First-principles data

Crystal, Symmetry, Case, Functional, Remark, Result, experiment
CsICl6, R-3m, "Vac_Cs^{0} center, 32-atom cell", HSE06, -, theoretical largest eigenvalue gap in the neighborhood of the Fermi level 2.865 eV; theoretical E_gap (HOMO-LUMO) 0.000 eV, -
thallium tin trichloride, R-3, "In_Sn center, 1 in 6", RS-DDH, doubtful, theoretical largest eigenvalue gap in the neighborhood of the Fermi level 1.868 eV, -
Zr3Se4Te2, -, "S_Te center in a sheet, 25% S", HISS, -, theoretical largest eigenvalue gap in the neighborhood of the Fermi level 1.002 eV; theoretical E_gap (HOMO-LUMO) 1.002 eV, -
t-hafnia, -, "Gd_Hf center, 1 in 8", HSE06, -, theoretical largest eigenvalue gap in the neighborhood of the Fermi level 6.042 eV; theoretical E_gap (HOMO-LUMO) 0.000 eV; cell spin magnetic moment 6 μ_B; largest local magnetic moment (spin contribution) 6.821 μ_B, undoped HfO2 (P21/c): band gap = 5.9 eV
orthorhombic barium disilicide, -, "Ag_Si center (site 2 of 3), 1 in 16", HSE06, -, theoretical largest eigenvalue gap in the neighborhood of the Fermi level 0.205 eV; theoretical E_gap (HOMO-LUMO) 0.000 eV; cell spin magnetic moment 1 μ_B; largest local magnetic moment (spin contribution) 0.099 μ_B, undoped BaSi2 (Pnma): band gap = 1.24 eV (diffuse reflectance)
KAgCdSe2, P-1, "Bi substituting for Se, 1 in 12", ωB97X, doubtful, theoretical largest eigenvalue gap in the neighborhood of the Fermi level 4.988 eV, -
scheelite-type yttrium orthovanadate, I4_1/a, "Pd_V center, 1 in 8", HSE06, -, theoretical largest eigenvalue gap in the neighborhood of the Fermi level 1.410 eV; theoretical E_gap (HOMO-LUMO) 1.410 eV; cell spin magnetic moment 1 μ_B; largest local magnetic moment (spin contribution) 0.334 μ_B, undoped YVO4 (I41/amd): band gap = 3.78 eV (optical absorption)
Al6C3N2, R-3m, "Si substituting for Al (next to 1 C and 3 N), 1 in 24", HSEsol, -, theoretical largest eigenvalue gap in the neighborhood of the Fermi level 0.496 eV; theoretical E_gap (HOMO-LUMO) 0.000 eV, -
SnPb4S4Se, C2, "Al_Sn center, 1 in 5", optB88-vdW, "doubtful: the cells may differ in a second way, such as a distortion that only some of them made, so their differences needn't come from the stated change", theoretical largest eigenvalue gap in the neighborhood of the Fermi level 0.550 eV, -
chalcopyrite CuGaSe2, I-42d, "Re substituting for Cu, 1 in 8", DD-RSH-CAM, -, theoretical largest eigenvalue gap in the neighborhood of the Fermi level 0.760 eV; theoretical E_gap (HOMO-LUMO) 0.000 eV, undoped CuGaSe2 (I-42d): band gap = 1.68 eV (bulk)
ordered W0.5Mo0.5STe, -, "Vac_W^{0} center in a sheet, 36-atom cell", HSE06, doubtful, theoretical largest eigenvalue gap in the neighborhood of the Fermi level 0.402 eV; theoretical E_gap (HOMO-LUMO) 0.402 eV, -
CuLaBaS2Se, Cmcm, "Cu_S^{0} center, 36-atom cell", optB88-vdW, -, theoretical largest eigenvalue gap in the neighborhood of the Fermi level 1.369 eV; theoretical E_gap (HOMO-LUMO) 0.000 eV, -
SiSSe, P-1, -, DD-r2SCANH, -, theoretical largest eigenvalue gap in the neighborhood of the Fermi level 4.362 eV; theoretical E_gap (HOMO-LUMO) 4.362 eV, -
copper metasilicate, Pmma, "Sn_Si center, 25% Sn", HSE06, not the ground state, theoretical largest eigenvalue gap in the neighborhood of the Fermi level 3.461 eV; theoretical E_gap (HOMO-LUMO) 3.461 eV; cell spin magnetic moment 4 μ_B; largest local magnetic moment (spin contribution) 0.748 μ_B, "undoped CuSiO3 (dehydrated dioptase, R-3): band gap = 3.52 eV (powder, 300 K, UV-VIS reflectance)"
potassium triniobate, Cmcm, "S_O center (site 4 of 5), 3.12% S", HSE06, -, theoretical largest eigenvalue gap in the neighborhood of the Fermi level 3.078 eV; theoretical E_gap (HOMO-LUMO) 3.078 eV, "KNb3O8 (Cmcm): optical gap = 3.7 eV (at an unstated temperature, on a powder)"
gurimite (barium orthovanadate), -, -, HSE06, -, theoretical largest eigenvalue gap in the neighborhood of the Fermi level 5.385 eV; theoretical E_gap (HOMO-LUMO) 5.385 eV, "optical gap = 3.57 eV (powder, diffuse reflectance edge)"